HfMgB4 (#47) was studied in DFT (PBE), where its electronic density of states near the Fermi level (within about 0.4 eV) equals 0.210 states/eV per atom. Within DFT (LDA), Nb2Ta3 (#12) is found to have an electronic density of states near the Fermi level (within about 0.2 eV) of 1.327 states/eV per atom. Within DFT (r2SCAN), Li substituting for Cd in NaCdP (P63mc) (1 in 8) (remark: doubtful: it includes the strain energy of another functional's geometry) is found to have a substitution energy of 0.05 eV. Ag3Li (#221) was studied in revTPSS, where its calculated band gap Eg equals 0.00 eV. Within DFT (r2SCAN), a free-standing 2D crystal of WTi3Te6S2 (remark: doubtful) is found to have a work function φ of 5.02 eV. Within PET-OMAD-S (machine-learned potential), a neutral Ti vacancy (site 3 of 3) in NbTi3Si4 (Pmmm) (32-atom cell, from the pure elements) is found to have an E_form of 1.79 eV. Within DFT (PBEsol), InBNSb (#156) is found to have a unit cell dimension a of 3.598 angstrom, a c lattice constant of 6.120 angstrom, a mass density of 6.327 g/cm3, an average nearest-neighbour interatomic distance of 1.892 angstrom and a separation of the closest pair of atoms of 1.524 angstrom. Within DFT (PBEsol), Mo2GeSi3 (#38) is found to have a unit cell dimension a of 4.547 angstrom, a cell length b of 4.550 angstrom, a c lattice constant of 7.907 angstrom, a mass density of 7.081 g/cm3, an average nearest-neighbour interatomic distance of 2.597 angstrom and a separation of the closest pair of atoms of 2.577 angstrom. The (100) surface of In2SeS (Pmn21) (8.2 Å film) was studied in DFT (LDA), where its electron affinity (EA) equals 4.63 eV. Nb3TaLi4O12 (#146) was studied in DFT (PBEsol), where its mass density equals 5.369 g/cm3, its average nearest-neighbour interatomic distance equals 1.924 angstrom, its unit cell dimension a equals 5.135 angstrom, its c lattice constant equals 27.61 angstrom, its mean separation ⟨d⟩ between niobium and its 6 closest neighbors equals 1.994 angstrom and its mean separation ⟨d⟩ between tantalum and its 6 closest neighbors equals 1.997 angstrom. Within PET-OMat-S+D3(BJ) (machine-learned potential), a free-standing 2D crystal of Sc2Sb2S3Te3 (#8) (2L) is found to have a cleaving energy of 0.37 J/m^2. When Al3Cu2 (P-3m1) is measured, a = 4.106, c = 5.094 Å (powder). Within DFT (r2SCAN), Al3Cu2 (#164) is found to have a unit cell dimension a of 4.102 angstrom and a c lattice constant of 4.991 angstrom. The (010) surface plane of Cd3SSeTe (#8) (thickness t = 6.6 Å) was studied in DFT (PBE), where its ionisation energy equals 5.59 eV. The (111) surface plane of magnesium phosphide (#224) (thickness t = 3.5 Å) was studied in DFT (PBE), where its surface energy γ equals 0.53 J/m^2. Within DFT (PBEsol), a sheet of Sb2Se3 is found to have a unit cell dimension a of 3.998 angstrom and a thickness between the outermost atoms of 6.841 angstrom. Ga6PAs3Sb2 (#1) was studied in DFT (LDA), where its calculated gap between the highest occupied and lowest unoccupied levels equals 0.046 eV. A free-standing 2D crystal of MoW2S6 (#8) (1-layer-thick film) was studied in HSE06@PBE, where its calculated direct band gap equals 2.290 eV. Within DFT (PBEsol), a neutral Au-site vacancy (VAu) in MnAu (#221) (32 atoms/cell) is found to have a mean radial displacement of the defect's first coordination shell (positive outward) of -0.077 angstrom and a largest displacement of a host atom of 0.077 angstrom. Within rev-vdW-DF2, a Sb-for-S substitution (SbS) (site 2 of 2) in Zr3S2Se4 (#146) (substituted fraction x = 1/8) (remark: doubtful: it includes the strain energy of another functional's geometry) is found to have a substitution energy of 2.95 eV. Within MACE-MPA-0 (machine-learned potential), SnGeSi4O12 (#5) is found to have an incompressibility of 105 GPa. Within DFT (PBE), a Ga-for-Zn substitution (GaZn) in ZnCdSeTe (#160) (substituted fraction x = 1/7) (remark: doubtful: the moment doesn't fit the electron count, so bands are partly filled on this k-mesh) is found to have a calculated widest band gap in the vicinity of the Fermi level of 0.674 eV and a calculated gap between the highest occupied and lowest unoccupied levels of 0.000 eV. Mo3WSe6Te2 (#156) was studied in vdW-DF-cx, where its calculated widest band gap in the vicinity of the Fermi level equals 0.692 eV and its calculated gap between the highest occupied and lowest unoccupied levels equals 0.692 eV. Within r²SCAN+D3(BJ), a sheet of InGaSSe (R3m) (3 layers) (remark: doubtful) is found to have an electron affinity (EA) of 5.21 eV. When GaAl3O6 (alloy, R-3c) is measured, the band gap is 7.88 eV (film, XPS energy-loss onset). Within DFT (PBE), Ge substituting for Ga in GaAl3O6 (R3) (1 in 4) is found to have a calculated widest band gap in the vicinity of the Fermi level of 3.265 eV and a calculated gap between the highest occupied and lowest unoccupied levels of 0.090 eV.